At the DFT-PBE level, Al4SbAs3 (P-43m) shows a ρ of 3.755 g/cm^3, a mean nearest-neighbour distance of 2.523 Å, a unit-cell edge length a of 5.858 Å, an average distance from As to its 4 nearest neighbors of 2.508 Å and an average distance from Sb to its 4 nearest neighbors of 2.625 Å.

At the optB88-vdW level, Ge2SbBiS5 (P3m1) shows a cell volume per atom of 23.4 Å^3/atom.

According to PET-MAD-S 1.6 (machine-learned potential), Y2Sc2InN5 (I4/mmm) has a G_Hill of 122.8 GPa, a Hill-averaged Young's modulus of 295.3 GPa, an elastic stiffness constant C11 of 340.7 GPa, an elastic stiffness constant C12 of 72.90 GPa, an elastic stiffness constant C13 of 88.89 GPa and an elastic stiffness constant C33 of 307.3 GPa.

Experiment gives SrSi2 (I41/amd) a formation enthalpy of -120.9 kJ/mol (298 K, Knudsen effusion mass spectrometry and weight loss). At the MACE-MPA-0+D3(BJ) (machine-learned potential) level, SrSi2 (P4132) shows an E_form of -0.42 eV/atom.

At the DFT-PBEsol level, a vacancy-ordered double perovskite Cs2SnI6(111) slab (slab thickness = 13.9 Å) shows an E_vac − E_CBM of 5.30 eV.

According to DFT-r2SCAN, As on the Si site (As_{Si}) (site 3 of 3) in Ti3Ta2Si3 (Ama2) (sublattice concentration 1/12) has a unit-cell edge length a of 5.175 Å, a cell parameter along the b axis of 7.484 Å, a c of 12.96 Å, a mean distance between the dopant and its 11 nearest neighbours of 2.774 Å and a lattice volume change on a per-atom basis of 0.300 %.

At the DFT (LDA) level, a neutral H interstitial in ZrSeTe (P3m1) (27-atom cell) shows a density of states N(E) averaged over approximately E_F ± 0.4 eV of 0.241 states/eV per atom.

As measured, CaMgSi (Pnma) has a band gap of 0.26 eV (photoemission). At the PBE0 level, CaMgSi (F-43m) shows a theoretical bandgap energy of 1.77 eV.